TlGdTi2O6 in Pmc21, (100) surface by r2SCAN meta-GGA -> specific surface energy 0.41 J m⁻²
Al3 Fe3 Mn2 in C2/m by r2SCAN meta-GGA -> formation energy from the elements -0.20 eV/atom
Ni1 Sn1 Zr1 in P63mc, temperature: 300 by Boltzmann equation in PET-MAD, on a structure that the potential relaxed and DFT didn't -> direction-averaged lattice thermal conductivity at 300 K from the phonon BTE with a machine-learning interatomic potential 8.30 W/m·K, largest principal value of the lattice thermal conductivity tensor at 300 K (machine learning interatomic potential, phonon BTE) 9.10 W/m·K, lattice thermal conductivity along the least conductive direction at 300 K (BTE, machine-learned potential) 7.91 W/m·K, κ_L anisotropy (max/min) at 300 K from the phonon BTE with an ML potential 1.15, average isotopically pure lattice thermal conductivity at 300 K (BTE, machine-learning potential) 8.69 W/m·K, mean relative phonon linewidth at 300 K (BTE, machine-learning potential) 0.73 % [expt.: Ni1 Sn1 Zr1 (F-43m): thermal conductivity = 18 W/(m K) (single crystal, 295 K, total conductivity)]
Cr2 Ga3 O12 Y3 in Ia-3d, temperature: 600 by Boltzmann equation in r2SCAN -> mean ratio of phonon line width to phonon frequency at 600 K (DFT-BTE, r2SCAN) 2.89 %